[DFT (r2SCAN)] K2V(CN2)2N [Cmm2]: density = 2.16 g/cm³, energy above competing phases = 175 meV/atom, cohesive energy = 4.95 eV/atom
[r²SCAN+U] BaMnSi₂O₆ [No. 43]: density = 3.53 g/cm³, energy above competing phases = 164 meV/atom
[DFT (PBE)] half-Heusler HfIrAs: density = 12.78 g/cm³, energy above competing phases = -24 meV/atom, cohesive energy = 6.43 eV/atom, states at Fermi level = 0.02 per eV per atom
[DFT (PBE)] Mn₂CrSbO₆ [No. 146]: largest atomic moment = 3.98 μB, magnetisation = 0.00 T, lead of parallel spins over the best other order = -79 meV per magnetic atom [lab value: Mn2CrSbO6 (P21/c): ordered moment = 4.8 μB (for Mn, 2 K, neutron powder diffraction)]
[r²SCAN+U] angelellite (Fe4O3(AsO4)2) [P-1]: density = 4.78 g/cm³ [lab value: density = 4.95 g/cm³ (angelellite, measured specific gravity, natural mineral with some Sb)]
[DFT (r2SCAN)] NaCr5Se8 [C2/m]: density = 5.11 g/cm³, energy above competing phases = 45 meV/atom, cohesive energy = 3.63 eV/atom
[r²SCAN+rVV10] Cs₂WSe₄ [No. 62]: volume = 36.1 Å³/atom
[PBE+U] MnSnF₄ [No. 109]: formation energy = -2.74 eV/atom
[r²SCAN+U] CoPd₃Cl₈ [No. 166]: density = 3.99 g/cm³, energy above competing phases = 60 meV/atom
[r²SCAN+U] Yb₂VO₄ [No. 14] (remark: the magnetic order is undecided): largest atomic moment = 1.52 μB, magnetisation = 0.00 T, size of the spin polarisation at Fermi level = 0.0 %
[hybrid DFT (HSE06)] BaSr₃O₄ [No. 221]: calculated band gap = 3.93 eV
[r²SCAN+D4] CNSI [No. 4]: magnetic moment = 0.00 μB/atom
[DFT (r2SCAN)] LaPd₅Au₂ [No. 123]: magnetic moment = 0.00 μB/atom
[PBE+U linear response, Monte Carlo] ZnCo₄O₅ [No. 119], transition: Néel: Néel temperature by linear response = 62 K
[AFQMC on cohesion (with the RPA's size correction)] perovskite caesium calcium hydride [No. 221]: cohesive energy by AFQMC = 2.45 eV per atom, share of the cohesive energy that comes from correlation = 27 %
[DFT (r2SCAN)] ScRhGe [No. 62]: magnetic moment = 0.00 μB/atom